* cubic ZrP: DFT (PBE) volume per atom 18.5 Å^3/atom [measured: volume = 18.30 Å³/atom (diffraction)]
* tetragonal TiRh<sub>5</sub>Ir<sub>4</sub> (P4/mmm): DFT (r2SCAN) volume per atom 14.0 Å^3/atom
* BaTcRuB2 (I-4m2): DFT (r2SCAN) volume per atom 18.4 Å^3/atom
* monoclinic KCoTiO<sub>4</sub> (P2<sub>1</sub>/m): r²SCAN+rVV10 volume per atom 12.9 Å^3/atom
* monoclinic TlNbOI<sub>4</sub> (C2): r²SCAN+rVV10 volume per atom 32.3 Å^3/atom
* CsCl-type YPd: DFT (PBE) volume per atom 21.8 Å^3/atom
* cubic Li<sub>2</sub>IrAs (F-43m): DFT (r2SCAN) volume per atom 13.0 Å^3/atom
* 3R-TaSe<sub>2</sub>: r²SCAN+rVV10 volume per atom 22.4 Å^3/atom [measured: TaSe2 (P63/mmc): volume = 21.58 Å³/atom (diffraction)]
* trigonal CdGeO<sub>3</sub> (P-31c): hybrid DFT (HSE06) volume per atom 11.4 Å^3/atom [measured: CdGeO3 (C2/c): volume = 12.98 Å³/atom (diffraction)]
* CaInTeI2 (P-3m1): r²SCAN+rVV10 volume per atom 38.3 Å^3/atom
* rhombohedral Sc<sub>2</sub>NS (R-3m): DFT (r2SCAN) volume per atom 14.3 Å^3/atom
* monoclinic CaPbBr<sub>4</sub> (P2<sub>1</sub>/c): rev-vdW-DF2 volume per atom 34.4 Å^3/atom
* ScWTcOs (P4/nmm): DFT (r2SCAN) volume per atom 15.6 Å^3/atom
* tetragonal Pd<sub>2</sub>CuZn (I-4m2): DFT (r2SCAN) volume per atom 13.7 Å^3/atom
* tetragonal K<sub>4</sub>O(O<sub>2</sub>) (I4/mcm): DFT (r2SCAN) volume per atom 20.2 Å^3/atom
* orthorhombic Ba<sub>2</sub>Pt (Pnma): DFT (LDA) volume per atom 40.1 Å^3/atom